DFT results

| Compound | Space group | System | Theory | Remark | Result | experimental value |
|---|---|---|---|---|---|---|
| V₂TaMoSi₄ | Pmm2 | - | TPSS | - | density of states within about 0.2 eV of the Fermi energy 0.603 states/eV per atom | - |
| Ga5Al3TeSe7 | P3m1 | -2.25% biaxial strain in the (0001) plane | r2SCAN+D3(BJ) | - | V/N 24.6 Å3/atom | - |
| scheelite-type calcium molybdate | - | (110) plane strained biaxially by +1% | DFT (r2SCAN) | without LO-TO splitting | maximum zone-center phonon frequency (no LO-TO splitting) 892 cm⁻¹ | unstrained CaMoO4 (scheelite, I41/a): highest zone-centre phonon = 880 cm⁻¹ (powder, Raman) |
| SbOCl₂Br | C2/m | - | HSE06+D3(BJ) | - | theoretical E_gap 2.21 eV | - |
| ordered KLiSe₀.₅Te₀.₅ | P4mm | under uniaxial strain of -1.2% in the [110] direction | DFT (r2SCAN) | without LO-TO splitting | maximum zone-center phonon frequency (no LO-TO splitting) 353 cm⁻¹ | - |
| HfMoTi2S8 | P3m1 | - | r2SCAN+rVV10 | without LO-TO splitting | maximum zone-center phonon frequency (no LO-TO splitting) 396 cm⁻¹ | - |
| tetradymite-type Bi₂Se₂Te | - | (0001) plane strained biaxially by -1.5% | r2SCAN+D3(BJ) | - | frequency of the lowest Γ-point optical mode (negative values denote imaginary frequencies) 42.46 cm⁻¹ | - |
| gallium antimonate (GaSbO₄) | F4̄3m | - | r2SCAN+D3(BJ) | without LO-TO splitting | maximum zone-center phonon frequency (no LO-TO splitting) 1019 cm⁻¹ | - |
| geikielite (magnesium titanate) | R3̄ | - | PET-OMat-S (machine-learned potential) | - | V/N 10.5 Å3/atom | volume = 10.26 Å³/atom (diffraction) |
| WMoRu₅Cu | Amm2 | - | hybrid DFT (HSE06) | - | density of states within about 0.2 eV of the Fermi energy 0.541 states/eV per atom | - |
| Ta2W3Ti2 | R-3m | - | r2SCAN+SOC | - | E_f 0.02 eV atom⁻¹ | - |
| rubidium azide (RbN₃) | R3̄m | in the unit cell of KN₃ | DFT (PBEsol) | - | theoretical E_gap 4.33 eV | - |
| CsCu₃SSe | P3m1 | - | DFT (r2SCAN) | - | unit cell dimension a 5.314 Å; unit-cell parameter c 6.986 Å; volumetric mass density 4.225 g cm⁻³; mean nearest-neighbor separation 2.415 Å | - |
| MgPb₄SSe₄ | R3m | - | r2SCAN+rVV10+SOC | - | hole effective mass (harmonic mean over directions) 0.654 m_e | - |
| In₆P₃AsSb₂ | P3m1 | - | DFT (PBEsol) | - | V/N 28.8 Å3/atom | - |
| ScZrGa | P4/nmm | - | optB86b-vdW | - | density of states within about 0.2 eV of the Fermi energy 0.776 states/eV per atom | - |
| Pd₅In | P6̄2m | - | DFT (r2SCAN) | - | bulk resistivity × MFP, c direction 15.08 10⁻¹⁶ Ω m² | - |
| SnSe | P3m1 | - | PET-OMAD-S (machine-learned potential) | doubtful: it includes the strain energy of another functional's geometry | E_f -0.34 eV atom⁻¹ | SnSe (Pnma): formation enthalpy = -91 kJ/mol, or -0.47 eV/atom (298 K, thermochemical tables) |
| TiCo₂Si | Fm3̄m | - | HSE12 | doubtful | theoretical E_gap 0.00 eV | - |
| MgCdZn2Te4 | I-42m | - | DFT (PBEsol) | - | V/N 30.7 Å3/atom | - |
| ordered Ca₂SeBr₀.₅Cl₁.₅ | Cm | - | PBEsol+D3(BJ) | doubtful: it includes the strain energy of another functional's geometry | E_f -2.32 eV atom⁻¹ | - |
| LaInSiGe | P3m1 | - | DFT (PBEsol) | - | compression modulus 69 GPa | - |
| TiPdGe | P-62m | +1% uniaxial strain along [11-20] | DFT (r2SCAN) | - | density of states within about 0.2 eV of the Fermi energy 0.449 states/eV per atom; energy relative to the unstrained structure 0.602 meV atom⁻¹; tension-positive uniaxial stress 1.493 GPa | - |
| Ga₃P₂As | Pmn2₁ | - | DFT (r2SCAN) | - | V/N 21.0 Å3/atom | - |
| AuNbF₆ | Fm3̄m | - | hybrid DFT (HSE06) | - | theoretical minimum direct band gap 4.206 eV | - |
| Pt₅GaP | P4/mmm | under uniaxial strain of -1.5% in the [110] direction | DFT-LDA | - | density of states within about 0.2 eV of the Fermi energy 0.178 states/eV per atom | - |
| Pt₂Si₂S₃O₃ | Cm | - | hybrid DFT (HSE06) | - | average electron effective mass 0.76 m_e | - |
| Pb₂MgSSe₂ | Imm2 | - | SevenNet-l3i5 (machine-learned potential) | - | G_VRH 17.09 GPa; VRH Young's modulus 46.33 GPa; Poisson's ratio νH in the Hill approximation 0.355; vL (polycrystal) 3.372 km/s; transverse wave speed cT in a polycrystalline solid 1.598 km/s; Debye temperature ΘD from the average sound velocity 180.7 K | - |
| TaNi₅ | F4̄3m | - | DFT-LDA | - | V/N 11.1 Å3/atom | - |
| Pd₂AuZn₃ | P4/mmm | - | vdW-DF3-opt1 | - | E_f -0.43 eV atom⁻¹ | - |
| Cs2NaRhCl6 | P-3m1 | - | PET-OMAD-S (machine-learned potential) | - | V/N 29.5 Å3/atom | - |
| Sr₂ScO₃H | I4mm | - | MACE-MPA-0 (machine-learned potential) | - | G_VRH 53.38 GPa; VRH Young's modulus 135.9 GPa; elastic modulus C11 187.0 GPa; elastic modulus C12 62.59 GPa; elastic modulus C13 56.08 GPa; elastic modulus C33 174.3 GPa | - |